DFT results

When Bi2Te3 (R-3m) is measured, the volume is 33.87 Å³/atom (diffraction). PBE+D3(BJ) predicts that Bi2Te3 [R-3m, rhombohedral] has a cell volume per atom of 33.6 Å³ per atom.
HSE06@PBE gives a sheet of AgNO2 [Imm2] (3 layers) a calculated E_gap of 2.35 eV.